[HSE06+D3] orthorhombic ZrAg2Cs2Te4 (C222): calculated minimum vertical gap between the valence and conduction bands = 2.26 eV, calculated fundamental gap including spin–orbit effects = 1.82 eV, density = 5.83 g/cm^3, energy relative to competing phases = -20 meV/atom
[DFT-r2SCAN] orthorhombic AlCo3Tc2 (Cmmm): largest atomic magnetic moment = 1.81 μ_B, magnetisation μ0M = 1.13 T, abs((N_↑ − N_↓)/(N_↑ + N_↓)) at EF = 19 %, energetic preference for ferromagnetism over the lowest-lying alternative ordering = 31 meV per magnetic atom
[DFT-r2SCAN] tetragonal Ni4MoAs2 (P4_2/mnm), (101) face, no spin: E_surf = 1.09 J m-2
[r2SCAN+U] orthorhombic Mo2LiO4 (Imma): largest atomic magnetic moment = 1.68 μ_B, magnetisation μ0M = 0.00 T, energetic preference for ferromagnetism over the lowest-lying alternative ordering = -103.8 meV per magnetic atom
[derived from the RPA on the volume (on r2SCAN's orbitals)] Be2SiO4 (R-3): density (RPA) = 2.963 g/cm^3; vs experimental value: density = 3 g/cm³ (phenacite)
[DFT-r2SCAN] florenskyite (FeTiP): magnetization M = 0.00 μB per atom
[DFT-r2SCAN] cubic Co20Mn3B6 (Fm-3m): largest atomic magnetic moment = 3.47 μ_B, magnetisation μ0M = 1.54 T, abs((N_↑ − N_↓)/(N_↑ + N_↓)) at EF = 36 %, energetic preference for ferromagnetism over the lowest-lying alternative ordering = 26 meV per magnetic atom; vs experimental value: Co20Mn3B6 (alloy, Fm-3m): saturation moment per atom = 0.6931 μB (6 K, SQUID magnetometry)
[DFT-HSE06] monoclinic SnTi2O6 (C2/m): calculated E_gap = 3.96 eV
[DFT-r2SCAN] orthorhombic Pd2Ca2Ge (Fdd2), (101) face: E_surf = 1.01 J m-2
[spin-polarised G0W0 from r2SCAN (with r2SCAN+U's spin-orbit coupling added)] Sr2NiWO6 (I4/m), start: r²SCAN: r2SCAN+G0W0 band gap with SOC = 3.70 eV, conduction band edge spin splitting (r2SCAN+G0W0 with SOC) = 0.00 eV, position of the lowest empty d state relative to the CBM from r²SCAN-based G₀W₀ with spin-orbit coupling = 0.00 eV
[DFT-PBEsol] tetragonal Ni9Cr2Ti (P4/mmm), (001) face: E_surf = 2.75 J m-2
[DFT-r2SCAN] tetragonal Mn4PrRbP4 (P4/mmm) (remark: 4f moments left out): largest atomic magnetic moment = 3.52 μ_B, magnetisation μ0M = 0.00 T, abs((N_↑ − N_↓)/(N_↑ + N_↓)) at EF = 0.00 %, energetic preference for ferromagnetism over the lowest-lying alternative ordering = -296 meV per magnetic atom
[r2SCAN0] Ruddlesden-Popper Sr2TiO4 (I4/mmm): calculated E_gap = 4.66 eV; vs experimental value: band gap = 3.33 eV (Ruddlesden-Popper n=1 layered perovskite, tetragonal, powder, UV-Vis diffuse reflectance)
[AFQMC on the volume (with the RPA's size correction)] trigonal GaGeO3 (P-31m): bulk modulus from auxiliary-field quantum Monte Carlo = 137.8 GPa, volume from auxiliary-field quantum Monte Carlo = 12.42 Å^3/atom, ΔV/V (AFQMC − DFT) = -0.1 %
[DD-RSH-CAM] KAlO2 (Fd-3m): calculated E_gap = 7.15 eV
[DFT-r2SCAN] cubic HgCu4Sm (F-43m): ΔEf = -0.24 eV atom⁻¹
[DFT-r2SCAN] Ga2Si2O7 (P21/c), (001) surface: E_surf = 0.94 J m-2
[DFT-r2SCAN] cubic antiperovskite Mg3AsN: volume per atom = 14.9 Å^3/atom
[DFT-r2SCAN] cubic Cr2CdTe4 (Fd-3m): calculated minimum vertical gap between the valence and conduction bands = 0.37 eV
[DFT-r2SCAN] trigonal Sn2BaBr6 (P-31m): B0 = 21 GPa
[derived from the RPA on formation and cohesion (on r2SCAN's orbitals)] TaVC (P3m1): gravimetric heat of formation (RPA, exothermic positive) = 0.660 kJ/g
[DFT-r2SCAN] Zr3Bi (P63/mmc), no spin: calculated E_gap = 0.00 eV; vs experimental value: Zr3Bi (A15, Pm-3n): band gap = 0 eV (a metal, no gap)
[DFT-r2SCAN] tetragonal AgPd3Zr6Hf2 (P4/mmm): density = 9.14 g/cm^3, energy relative to competing phases = -2 meV/atom, cohesive energy Ec = 5.57 eV atom⁻¹, DOS(EF) = 0.58 per eV per atom
[DFT-HSE06] CuMg2InSe4 (Cm): calculated E_gap = 1.03 eV
[DFT-r2SCAN] trigonal GaCo4Fe (P3m1): ΔEf = -0.14 eV atom⁻¹
[the RPA on formation and cohesion (on r2SCAN's orbitals)] orthorhombic CaLiP (Pnma): RPA cohesive energy = 3.27 eV atom⁻¹, ΔEf^RPA = -1.164 eV atom⁻¹
[r2SCAN+U] tetragonal V5Cs2O13 (I4mm): density = 3.38 g/cm^3, energy relative to competing phases = -2 meV/atom; vs experimental value: density = 3.39 g/cm³ (tetragonal)
[DFT-r2SCAN] orthorhombic AuPdLa (Cmcm), (010) face: electron work function = 4.42 eV
[r2SCAN+U] ZnNi9O10 (P-1), (2-21) surface: ionization energy = 5.15 eV
[r2SCAN+U with independent particles and r2SCAN+U's gap, at 589 nm] orthorhombic V2MgO5 (Cmcm), gap: own, wavelength: 589, thickness: 500: real part of the refractive index at 589 nm (provided the direct gap exceeds the photon energy) = 2.14, birefringence at 589 nm (if below the direct band gap) = 0.245
[DFT-r2SCAN] tetragonal BaO3 (P-42_1m), (101) face: ionization energy = 3.88 eV
[r2SCAN+rVV10] monoclinic Sn2HfF8 (C2/m): density = 5.15 g/cm^3, energy relative to competing phases = 45 meV/atom, cohesive energy Ec = 5.05 eV atom⁻¹